Calculated properties

According to PBE+D3(BJ), a Sb$_{Te}$ center (site 2 of 4) in In$_{3}$Ga$_{3}$Se$_{2}$Te$_{4}$ [No. 8] (1 in 12) has an energy of substitution of 1.23 eV.
At the PBEsol level, the (010) facet of HfMoAs$_{4}$ [No. 8] (10.1 Å film) shows an average nearest-neighbor distance of 2.555 Å, a slab thickness between the outermost nuclei of 8.637 Å and a shortest nearest-neighbor distance of 2.451 Å.
According to PBEsol, a V$_{Zn}^{0}$ center (site 2 of 6) in Zn$_{3}$S$_{2}$Se [No. 156] (36-atom cell) has a mean radial shift ⟨Δr⟩ of the defect's first neighbours (negative if inward) of -0.081 Å and a maximum host-atom displacement of 0.230 Å.
According to PET-OMAD-S (machine-learned potential), a V$_{C}^{0}$ center (site 1 of 6) in SnSi$_{5}$C$_{6}$ [No. 8] (36-atom cell, from the pure elements) has an energy of formation of 0.68 eV.
At the PBE level, NaPb$_{2}$LaTi$_{4}$O$_{12}$ [No. 111] shows a ρ$_{calc}$ of 6.550 g/cm³, an average nearest-neighbor distance of 2.099 Å, a cell parameter a of 5.540 Å, a c-axis lattice parameter of 7.926 Å and a Pb–neighbour distance averaged over the 12 closest atoms of 2.817 Å.
At the r²SCAN+rVV10 level, W7Mo [P-4m2] shows an electronic density of states near the Fermi level (within about 0.4 eV) of 0.396 states/eV per atom.
At the PBE level, a film with its surfaces parallel to the (100) planes of RuCoGeSi (about 14 Å thick (on the ordered crystal's own axes)) shows an electronic density of states near the Fermi level (within about 0.2 eV) of 0.527 states/eV per atom, a spin polarization P close to the Fermi level of -9.95 % and a highest spin moment of any atom of 0.655 Bohr magnetons.
According to B3LYP, a Ge$_{i}^{0}$ center in β-germanium nitride [No. 176] (28-atom cell) (remark: doubtful: the moment doesn't fit the electron count, so bands are partly filled on this k-mesh) has a theoretical largest energy gap near the Fermi level of 2.188 eV, a theoretical energy gap between occupied and unoccupied states of 0.000 eV, a net spin magnetic moment per cell of 1 Bohr magnetons and a highest spin moment of any atom of 0.381 Bohr magnetons.
At the PBEsol level, In substituting for Si in ZnSiO3 [Ibam] (12.5% In) (remark: doubtful: the moment doesn't fit the electron count, so bands are partly filled on this k-mesh) shows a net spin magnetic moment per cell of 0.845 Bohr magnetons and a highest spin moment of any atom of 0.180 Bohr magnetons.
According to rev-vdW-DF2, a 2D sheet of molybdenum ditelluride (MoTe$_{2}$) [No. 11] (1 layer) has an electronic density of states near the Fermi level (within about 0.2 eV) of 0.258 states/eV per atom.
According to PET-OMat-S (machine-learned potential), Ge substituting for Si (next to 2 Si, 4 Ti and 2 Zr) in ZrTi3Si8 [Amm2] (1 in 24) has an energy of substitution of 0.27 eV.
At the GFN1-xTB (tight binding) level, a 2D sheet of SiGeC$_{2}$ shows an average in-plane Young's modulus of the sheet of 119.4 N/m.
At the LDA level, Ca$_{2}$ZnSn [No. 38] (remark: doubtful: it relaxed to a cell whose proportions differ from the given one's by over 8%) shows a volume of 25.7 Å3/atom.
At the SevenNet-l3i5 (machine-learned potential) level, the (110) facet of B1 zirconium nitride (9.7 Å film) shows a surface energy per unit area of 2.24 J m-2.
According to SevenNet-0 (machine-learned potential), a H$_{i}^{0}$ center in TaSSe [No. 186] (24-atom cell, from the pure elements) (remark: doubtful: it includes the strain energy of another functional's geometry) has an energy of formation of 1.02 eV.
According to PBE+D3(BJ), a 2D sheet of In$_{2}$SeS [No. 160] (1 layer) has an energy of cleavage of 0.30 J m-2.
According to PBE, a Cr$_{Si}$ center in sillimanite (Al$_{2}$SiO$_{5}$) [No. 62] (1 in 4) has an energy of substitution of 3.59 eV.
According to PW91, the (11$\bar{2}$0) facet of δ-AuSn [No. 194] (8.7 Å film) has a workfunction of 4.42 eV.
At the PBEsol level, CdHg3S4 [P-43m] shows an alloy formation enthalpy from the F$\bar{4}$3m parent compounds HgS and CdS of 3.011 meV atom⁻¹.
At the r²SCAN+D3(BJ)-ATM level, HfZrP$_{2}$I$_{2}$ [No. 6] shows a Γ-point frequency of the computational cell's topmost phonon branch of 335.4 1/cm.
According to SCAN, an In$_{Ge}$ center (site 3 of 5) in Ge$_{5}$SiN$_{8}$ [No. 6] (20% In) has a theoretical largest energy gap near the Fermi level of 1.509 eV and a theoretical energy gap between occupied and unoccupied states of 0.000 eV.
At the PET-OMat-S (machine-learned potential) level, alpha-Ga2O3 [R-3c] shows a volume of 10.1 Å3/atom. Experiment gives Ga2O3 (C2/m) a volume of 10.44 Å³/atom (273 K, diffraction).
At the LDA level, BiSbSTe$_{2}$ [No. 160] shows a hole eff. mass (directional harmonic avg.) of 0.193 m₀.
According to PBE0, Ge$_{4}$HfSn$_{2}$SiO$_{16}$ [No. 1] has a theoretical bandgap energy of 5.62 eV.
According to GFN1-xTB (tight binding), Pb$_{2}$SeTe [No. 123] has a volume of 28.3 Å3/atom.
According to PBEsol, the (100) facet of ferroelectric orthorhombic zirconium dioxide (7.9 Å film) (remark: doubtful: the cells may differ in a second way, such as a distortion that only some of them made, so their differences needn't come from the stated change) has a VBM depth below vacuum of 7.34 eV.
According to PBEsol, the (10-10) surface of wurtzite AlP [P63mc] (6.7 Å film) has an average nearest-neighbor distance of 2.305 Å, a slab thickness between the outermost nuclei of 4.880 Å and a shortest nearest-neighbor distance of 2.265 Å.
According to MACE-MPA-0+D3(BJ) (machine-learned potential), the (11$\bar{2}$0) facet of Rb$_{2}$LiFeF$_{6}$ [No. 164] (9.1 Å film) has a surface energy per unit area of 0.48 J m-2.
At the optB88-vdW level, a 2D sheet of Sn2SeSO8 (remark: doubtful) shows a VBM depth below vacuum of 8.19 eV.
According to PBE+D3(BJ), WTeS [C2/m] has an average interlayer spacing of 6.687 Å.
According to HSE06, GeBi$_{2}$Te$_{4}$ [No. 160] (remark: doubtful: the step to a band edge, which was taken from another method's bands, may not hold here) has a theoretical minimum direct band gap of 0.409 eV. In experiments on GeBi2Te4 (R-3m), the band gap is 0.23 eV.
According to GLLB-SC, Ga2AlInP4 [Cm, monoclinic] has a theoretical bandgap energy of 2.12 eV.